Simulation summary

## awaruite (FeNi3), -2% uniaxial strain along [110]
PBEsol+DMFT results
theoretical band gap: 0.00 eV

## InAl5N4As2 in R3, +1.6% biaxial strain in the (0001) plane
mBJ results
theoretical band gap: 1.62 eV

## P2W in Immm
vdW-DF results
theoretical band gap: 0.00 eV
experimental value: P2W (Cmc21): band gap = 0 eV (a metal, no gap)

## W2GaC in Cm
SG4 results
theoretical band gap: 0.00 eV

## Al3N4Sc in R3m, +0.75% biaxial strain in the (0001) plane
HSE06 results
theoretical band gap: 4.20 eV

## N5Nb2Ta in Cmc2_1
HSE06 results
theoretical band gap: 1.87 eV

## Al4Ga2Sb5As in R3
HSE06 results
theoretical band gap: 1.30 eV

## AlIn3N5Sc in R3m, +3% uniaxial strain along [1-100]
BLYP results
theoretical band gap: 0.64 eV

## BN2Sb in P-4m2, on the lattice of AlBN2
LDA results
theoretical band gap: 0.00 eV

## Sr2SiF8 in C2/m, +2% uniaxial strain along [001]
r2SCAN+D4 results
theoretical band gap: 7.57 eV

## Bi4O7 in P-1, -3% biaxial strain in the (100) plane
HSE06 results
theoretical band gap: 2.08 eV
experimental value: unstrained Bi4O7 (P-1): band gap = 1.89 eV (optical gap quoted from earlier work)

## AlGeRu2 in P4/mmm
HSE06 results
theoretical band gap: 0.00 eV

## MgZnO2 in R3m, +3.6% biaxial strain in the (10-10) plane
PBEsol+D3 results
theoretical band gap: 1.39 eV
experimental value: Mg0.5Zn0.5O (alloy): band gap = 4.5 eV (film)

## Cs2H6InNa in Fm-3m, at 1.5 GPa
r2SCAN+D3(BJ)-ATM results
theoretical band gap: 1.89 eV

## La4O9Sc2 in Cm
r²SCAN results
theoretical band gap: 3.54 eV

## BrCl2F4IK4 in Amm2, -1.5% biaxial strain in the (001) plane
HSE06 results
theoretical band gap: 3.20 eV

## BiK2S4Y in P2/m, +0.75% uniaxial strain along [100]
r²SCAN results
theoretical band gap: 2.50 eV

## InPd3 in Pm-3m, +1.5% biaxial strain in the (111) plane
r2SCAN+SOC results
theoretical band gap: 0.00 eV

## Ba2PbS4Sr in P2/m
r²SCAN results
theoretical band gap: 2.56 eV

## Br3CsIRb3 in Amm2
evGW0@r2SCAN results
theoretical band gap: 6.58 eV

## AgGaZr in P-6m2, on the lattice of ZrAgAl
LDA+SOC results
theoretical band gap: 0.00 eV

## CuInMgY in F-43m, on the lattice of MgYAgCu
HSE03 results
theoretical band gap: 0.00 eV

## AgO in P4_2/mmc
HSE06 results
theoretical band gap: 0.00 eV
experimental value: AgO (P21/c): band gap = 1.1 eV (upper end of a quoted experimental range)

## BrF3PdRbTl in Pm, +1% biaxial strain in the (001) plane
PBEsol results
theoretical band gap: 1.40 eV